{"compound": "Pb3Sn2S2Se3", "space_group": "R3m", "method": "r²SCAN", "computed bandgap [eV]": 0.21}
{"compound": "orthorhombic ordered W0.5Mo0.5O2", "space_group": "Cmmm", "system": "[001] axis strained by -2.25%, remaining dimensions unchanged", "method": "r²SCAN", "computed bandgap [eV]": 0.00}
{"compound": "Sn2Ge2SSe2Te", "space_group": "Pmm2", "method": "GGA-PBEsol", "computed bandgap [eV]": 0.00}
{"compound": "monoclinic MgSnN2", "space_group": "Cm", "system": "keeping the MgGeN2 lattice", "method": "r²SCAN0", "computed bandgap [eV]": 3.30, "experiment": "unstrained MgSnN2 (alloy, Fm-3m): band gap 2.3 eV"}
{"compound": "trigonal Si3C", "space_group": "P3m1", "system": "at 12 gigapascals", "method": "GFN1-xTB (tight binding)", "computed bandgap [eV]": 0.00}
{"compound": "rhombohedral ZrTeHI", "space_group": "R3m", "method": "r²SCAN+D3(BJ)", "computed bandgap [eV]": 1.49}
{"compound": "trigonal Hf2WS3Te3", "space_group": "P3m1", "method": "r²SCAN+rVV10", "computed bandgap [eV]": 0.00}
{"compound": "orthorhombic Si3Se4", "space_group": "Pbam", "system": "[010] axis strained by +1.6%, remaining dimensions unchanged", "method": "HSE", "computed bandgap [eV]": 0.00}